Simulation summary

[DFT (r2SCAN)] CoFeGe2(10-1) slab (space group P21, #4): surface energy per unit area = 1.13 J/m2
[DFT (r2SCAN)] BiOs4ReTi6 (space group P4/nmm, #129): cell volume per atom = 17.2 A^3/atom
[DFT (r2SCAN)] Ca3Ag6As4S12 (space group R3): cell volume per atom = 25.2 A^3/atom
[hybrid DFT (HSE06)] Cu2GeO3 (space group Cc, #9): computed energy band gap = 1.55 eV
[DFT (r2SCAN)] BiPbRh (space group Fmmm, #69): formation energy = -0.08 eV atom⁻¹
[r2SCANh] Ta15PdAg16O47F (space group P1, #1): cell volume per atom = 12.0 A^3/atom
[an estimate of Ce³⁺'s light (PBEsol ΔSCF and a learned potential's force constants, scaled to measurement)] lanthanum oxide bromide (LaOBr) (space group P4/nmm, #129): predicted energy of the 5d–4f luminescence of Ce³⁺ = 3.19 eV
[DFT (r2SCAN)] Mo6ThTe8 (space group R-3, #148): G = 40 GPa, elastic modulus = 101 GPa
[DFT (r2SCAN)] Sn7Pt4Mg (space group P-43m, #215): K0 = 105 GPa
[DFT (r2SCAN)] SnLaSrSbO7(112) slab (space group Imma, #74): surface energy per unit area = 1.45 J/m2
[hybrid DFT (HSE06)] Sr4As2S (space group I-42d, #122): computed minimum direct band gap = 2.16 eV
[a hybrid's calculation of manganese's light (HSE06 ΔSCF on r2SCAN+U's structure, scaled to measurement)] strontium fluorotitanate (SrTiF6) (space group Fm-3m, #225): Mn²⁺ emission energy = 2.42 eV
[the study of doping limits (r2SCAN, against HSE06's band edges)] Sn3ZnO7 (space group P2/m, #10): p-type Fermi-level pinning energy above the valence-band maximum = 1.52 eV, n-type doping limit below the conduction band minimum = -0.57 eV
[DFT (r2SCAN)] CeLaO2 (space group C2/m, #12): cell volume per atom = 19.7 A^3/atom
[DFT (r2SCAN)] ScHfN2 (space group I41/amd), interstitial H: H binding energy (one added atom) = -1.57 eV, volume occupied by a single inserted H atom = 3.2 Å3, change in total magnetic moment of the cell on adding one H atom = 0.00 μB
[DFT (r2SCAN)] Al2Zr3C2 (space group R-3m, #166): computed energy band gap = 0.00 eV
[r2SCAN+rVV10] Ga2ZnW (space group I4/mmm, #139): formation energy = 0.01 eV atom⁻¹
[DFT (r2SCAN)] Co4Fe5 (space group I4/mmm, #139): formation energy = -0.20 eV atom⁻¹
[an estimate of Ce³⁺'s light (PBEsol ΔSCF and a learned potential's force constants)] LiYMgB2N4 (space group P2/m): estimated Ce³⁺ Stokes shift = 0.24 eV, estimated FWHM of each of the two Ce³⁺ emission bands at 300 K = 223 meV
[DFT (r2SCAN)] TiAlBiSrO6 (space group R3, #146): formation energy = -2.84 eV atom⁻¹
[DD-r2SCANH with spin-orbit coupling] 2H-molybdenum(IV) selenide (space group P63/mmc, #194): lowest direct band-to-band transition energy minus band gap in DD-r2SCANH = 0.39 eV
[hybrid DFT (HSE06)] NiMnF8 (space group Imm2): computed minimum direct band gap = 2.92 eV
[r2SCAN+rVV10] K2Ba4C12H7 (space group P-3m1, #164): net magnetic moment μ = 0.00 μ_B/atom
[hybrid DFT (HSE06)] BaCaW2O8 (space group C2/m): computed minimum direct band gap = 6.51 eV, volumetric mass density = 4.82 g/cc, decomposition energy (negative if stable) = 39 meV/atom